In experiments on RbAg2SbS4 (P3221), the volume is 26.49 Å³/atom (diffraction).
Task: estimate the DFT (LDA) result for RbAg2SbS4 (P3221).
Answer: mean atomic volume 24.9 Å³ per atom

Measurements on IrHo (Pm-3m) find a volume of 19.36 Å³/atom (diffraction).
Task: estimate the r2SCAN0 result for IrHo (#221).
Answer: mean atomic volume 19.3 Å³ per atom

As measured, CuRh2S4 (Fd-3m) has a volume of 16.76 Å³/atom (diffraction).
Q: What does DFT-PBEsol give for spinel CuRh2S4 (Fd-3m)?
A: The mean atomic volume is 16.4 Å³ per atom.

Experiment gives BiOBr (P4/nmm) a volume of 20.64 Å³/atom (diffraction).
Task: estimate the DFT-PBEsol result for tetragonal bismuth oxybromide.
Answer: mean atomic volume 21.1 Å³ per atom

In experiments on NiO (Fm-3m), the volume is 9.12 Å³/atom (diffraction).
Task: estimate the B3LYP result for nickel oxide (NiO) (#225).
Answer: mean atomic volume 9.4 Å³ per atom

Q: What does optB86b-vdW give for scheelite lithium gadolinium fluoride?
A: The mean atomic volume is 12.5 Å³ per atom.

Q: What does optB88-vdW give for Bi$_{2}$Cs$_{3}$I$_{6}$Cl$_{3}$ (#164)?
A: The mean atomic volume is 42.2 Å³ per atom.

As measured, MgS (Fm-3m) has a volume of 17.61 Å³/atom (diffraction).
Task: estimate the BEEF-vdW result for rock-salt magnesium sulfide.
Answer: mean atomic volume 18.1 Å³ per atom

As measured, WO3 (P21/c) has a volume of 13.24 Å³/atom (diffraction).
Task: estimate the PBE+U result for monoclinic tungsten trioxide (#14).
Answer: mean atomic volume 14.2 Å³ per atom

In experiments on RbAuCl4 (C2/c), the volume is 29.33 Å³/atom (diffraction).
Task: estimate the revPBE+D3 result for rubidium tetrachloroaurate (RbAuCl$_{4}$) (#15).
Answer: mean atomic volume 29.5 Å³ per atom

In experiments on IrV (Cmmm), the volume is 13.67 Å³/atom (diffraction).
Task: estimate the DFT-PBEsol result for α-IrV.
Answer: mean atomic volume 13.4 Å³ per atom

Experiment gives SnCu2Tl2S4 (Ibam) a volume of 22.58 Å³/atom (175 K, diffraction).
Q: What does DFT-PBE give for SnCu$_{2}$Tl$_{2}$S$_{4}$ (#72)?
A: The mean atomic volume is 23.8 Å³ per atom.

Measurements on NbS2Cl2 (C2/m) find a volume of 21.75 Å³/atom (diffraction).
Q: What does optB86b-vdW give for NbS$_{2}$Cl$_{2}$ (#12)?
A: The mean atomic volume is 21.6 Å³ per atom.

Measurements on Ba4B11O20F (Cmc21) find a volume of 12.04 Å³/atom (296 K, diffraction).
Task: estimate the vdW-DF3-opt2 result for Ba$_{4}$B$_{11}$O$_{20}$F (#36).
Answer: mean atomic volume 12.0 Å³ per atom

Experiment gives U3Si (I4/mcm) a volume of 19.77 Å³/atom (diffraction).
Q: What does DFT-PBEsol give for triuranium silicide (U$_{3}$Si) (#140)?
A: The mean atomic volume is 18.4 Å³ per atom.

Task: estimate the DFT-PBEsol result for epsilon-cobalt monosilicide.
Answer: mean atomic volume 10.6 Å³ per atom